Simulation summary

At the r2SCAN+U level, VO (No. 194) shows a largest atomic moment of 2.11 μB, a magnetisation of 0.00 T and a lead of parallel spins over the best other order of -507.6 meV per magnetic atom.

According to DFT (r2SCAN), YPd2Si2 (No. 139) has a shear modulus of 59 GPa and a Young's modulus of 157 GPa.

At the r2SCAN+U+rVV10 level, AgMnTiI6 (P312) shows a density of 5.25 g/cm³ and an energy above competing phases of 11 meV/atom.

At the DFT (r2SCAN) level, Ba2InO2N (No. 36) shows an energy of formation of -1.78 eV per atom.

According to DFT (r2SCAN), K3VSnAs4 (No. 4) has an energy of formation of -0.47 eV per atom.

According to DFT (PBE), Gd2BiO3Cl3 (No. 59) has a volume of 21.8 Å³ per atom.

At the DFT (PBE) level, CsVF3 (No. 194) shows a net moment of 0.00 μB per atom.

According to DFT (PBE), CsGdMo2O8 (P-3m1) has a net moment of 0.00 μB per atom.

According to DFT (r2SCAN), Li5CoNi2Si4 (No. 164) has a density of 3.75 g/cm³, an energy above competing phases of 124 meV/atom, a cohesive energy of 3.66 eV/atom and a states at Fermi level of 0.29 per eV per atom.

At the DFT (PBE) level, Li2YGa (Pmma) shows an energy of formation of -0.20 eV per atom.

According to r2SCAN+U, Co2V2O7 (No. 43) (remark: the magnetic order is undecided) has a largest atomic moment of 2.53 μB, a magnetisation of 0.00 T and a lead of parallel spins over the best other order of 0.0 meV per magnetic atom.

At the DFT (r2SCAN) level, Li3Ag2 (No. 71) (ISPIN = 1) shows a volume of 16.1 Å³ per atom.

According to r2SCAN+rVV10, Tl5Se2Br (No. 140) has a density of 8.71 g/cm³, an energy above competing phases of -13 meV/atom and a cohesive energy of 2.90 eV/atom.

At the r2SCAN+U level, SrFeScO4 (No. 12) shows a calculated band gap of 2.08 eV.

According to r2SCAN+rVV10, Eu(OH)Cl (No. 156) has a net moment of 1.75 μB per atom.

At the DFT (r2SCAN) level, Sr2CoO4 (I4/mmm) shows an energy of formation of -2.29 eV per atom.

At the DFT (r2SCAN) level, NaSn3Ge2 (No. 113) shows a density of 5.59 g/cm³, an energy above competing phases of 46 meV/atom, a cohesive energy of 3.15 eV/atom and a states at Fermi level of 0.21 per eV per atom.

According to r2SCAN+U, MgV3O6 (No. 1) has a largest atomic moment of 1.48 μB and a magnetisation of 0.58 T.

At the r2SCAN+U level, AcBi2NiTcO9 (No. 4) (remark: the magnetic order is undecided) shows a net moment of 0.14 μB per atom.

According to DFT (r2SCAN), Lu2H2TeSe (No. 26) has a net moment of 0.00 μB per atom.

In experiments on GdN (Fm-3m), the saturation moment per atom is 3.3 μB (0 K). In experiments on GdN (Fm-3m), the ordered moment is 7 μB (film, 79.4 nm, for Gd, SQUID saturation magnetisation). At the DFT (r2SCAN) level, rock salt GdN shows a largest atomic moment of 6.93 μB, a magnetisation of 2.65 T, a size of the spin polarisation at Fermi level of 100 % and a lead of parallel spins over the best other order of 10 meV per magnetic atom.

At the DFT (r2SCAN) level, AgSnF8 (No. 9) shows a density of 4.53 g/cm³ and a cohesive energy of 3.05 eV/atom.

According to HSE06+D3, SO3I3Cl (No. 4) has a volume of 27.2 Å³ per atom.

According to DFT (PBE), VCr2P (No. 82) has a shear modulus of 94 GPa and a Young's modulus of 247 GPa.